{"formula": "CuGaSeTe", "sg": "No. 24", "case": "(001)-plane biaxial strain: +2%", "xc": "PET-MAD-S 1.6 (machine-learned potential)", "cell volume per atom [Å³/atom]": 25}
{"formula": "SrV2Ru2O9 (strontium vanadium ruthenium oxide)", "sg": "No. 36", "xc": "PBE+U", "cell volume per atom [Å³/atom]": 12}
{"formula": "Cu2InAlO4 (copper indium aluminum oxide)", "sg": "No. 12", "xc": "LDA", "cell volume per atom [Å³/atom]": 12}
{"formula": "Al2AsP", "sg": "No. 156", "case": "(10-10)-plane biaxial strain: -1.5%", "xc": "SevenNet-0 (machine-learned potential)", "cell volume per atom [Å³/atom]": 22}
{"formula": "Pb2WO5 (lead tungsten oxide)", "sg": "No. 12", "xc": "LAK", "cell volume per atom [Å³/atom]": 18}
{"formula": "F5Li2OSb", "sg": "No. 144", "xc": "SevenNet-l3i5+D3(BJ) (machine-learned potential)", "cell volume per atom [Å³/atom]": 11}
{"formula": "Li2SnWO6 (lithium tin tungsten oxide)", "sg": "No. 146", "xc": "PBE", "cell volume per atom [Å³/atom]": 11}
{"formula": "Au2Na2SeTe", "sg": "No. 99", "xc": "r²SCAN", "cell volume per atom [Å³/atom]": 23}
{"formula": "LaAsS3", "sg": "P21/m", "xc": "PET-MAD-S 1.6 (machine-learned potential)", "cell volume per atom [Å³/atom]": 23}
{"formula": "InBi (indium bismuthide)", "sg": "No. 216", "case": "(110)-plane biaxial strain: +3%", "experiment": "unstrained InBi (P4/nmm): volume 29.88 Å³/atom (diffraction)", "xc": "PET-OMat-S (machine-learned potential)", "cell volume per atom [Å³/atom]": 42}
{"formula": "TiSiO4 (titanium orthosilicate)", "sg": "No. 65", "xc": "PET-OMat-S (machine-learned potential)", "cell volume per atom [Å³/atom]": 9}
{"formula": "Br3Ce2Cl3", "sg": "No. 6", "case": "uniaxial strain ε = -1.2% along [010]", "xc": "PBE", "cell volume per atom [Å³/atom]": 29}
{"formula": "graphite (carbon)", "sg": "No. 194", "experiment": "volume 8.82 Å³/atom (diffraction)", "xc": "LDA", "cell volume per atom [Å³/atom]": 9}
{"formula": "corundum-type V2O3", "sg": "R-3c", "experiment": "volume 9.91 Å³/atom (diffraction)", "xc": "MACE-MPA-0 (machine-learned potential)", "cell volume per atom [Å³/atom]": 11}
{"formula": "O8P2Te", "sg": "No. 58", "case": "(001)-plane biaxial strain: +3%", "xc": "PET-OMAD-S (machine-learned potential)", "cell volume per atom [Å³/atom]": 13}
{"formula": "SnZnTe2 (tin zinc telluride)", "sg": "No. 59", "case": "4 GPa", "xc": "LDA", "cell volume per atom [Å³/atom]": 25}
{"formula": "wurtzite ZnS", "sg": "P63mc", "experiment": "volume 19.81 Å³/atom (diffraction)", "xc": "PBE", "cell volume per atom [Å³/atom]": 20}
{"formula": "Y2Se3 (yttrium(III) selenide)", "sg": "No. 166", "xc": "LDA", "cell volume per atom [Å³/atom]": 26}
{"formula": "ZnPbO2 (zinc lead oxide)", "sg": "No. 99", "xc": "LDA", "cell volume per atom [Å³/atom]": 16}
{"formula": "intermetallic YAu2Tl", "sg": "No. 225", "case": "0.5 GPa", "xc": "PET-OMat-S (machine-learned potential)", "cell volume per atom [Å³/atom]": 22}
{"formula": "In2GaAlAs4", "sg": "Cm", "xc": "PET-OMat-S (machine-learned potential)", "cell volume per atom [Å³/atom]": 26}
{"formula": "KTaO3 (potassium tantalate)", "sg": "No. 160", "experiment": "KTaO3 (Pm-3m): volume 12.69 Å³/atom (298 K, diffraction)", "xc": "PBE", "cell volume per atom [Å³/atom]": 13}
{"formula": "ZrMoS4 (zirconium molybdenum sulfide)", "sg": "No. 187", "xc": "PBE+D3(BJ)", "cell volume per atom [Å³/atom]": 19}
{"formula": "intermetallic NbMo", "sg": "No. 221", "xc": "r²SCAN", "cell volume per atom [Å³/atom]": 17}
{"formula": "GeO4Ti", "sg": "No. 31", "xc": "PBE", "cell volume per atom [Å³/atom]": 10}
{"formula": "Mg3Zn2O5 (magnesium zinc oxide)", "sg": "No. 166", "case": "(0001)-plane biaxial strain: -1.5%", "xc": "PBE", "cell volume per atom [Å³/atom]": 10}
{"formula": "intermetallic MnFe2CoNi12", "sg": "No. 166", "xc": "r²SCAN", "cell volume per atom [Å³/atom]": 11}
{"formula": "CrCo2NiB4", "sg": "Pm", "xc": "PBEsol", "cell volume per atom [Å³/atom]": 8}
{"formula": "GaAlAsP", "sg": "Pm", "case": "-4.5% uniaxial strain along [010]", "xc": "PBEsol", "cell volume per atom [Å³/atom]": 21}
{"formula": "hexagonal GaTe", "sg": "P63/mmc", "experiment": "GaTe (C2/m): volume 29.94 Å³/atom (diffraction)", "xc": "LDA", "cell volume per atom [Å³/atom]": 29}
{"formula": "MgCd3Zn4O8 (magnesium cadmium zinc oxide)", "sg": "No. 156", "case": "(0001)-plane biaxial strain: +1%", "xc": "MACE-MPA-0 (machine-learned potential)", "cell volume per atom [Å³/atom]": 14}
{"formula": "GaAl3N4 (gallium aluminum nitride)", "sg": "No. 8", "case": "(001)-plane biaxial strain: -1.5%", "xc": "PET-OMAD-S (machine-learned potential)", "cell volume per atom [Å³/atom]": 10}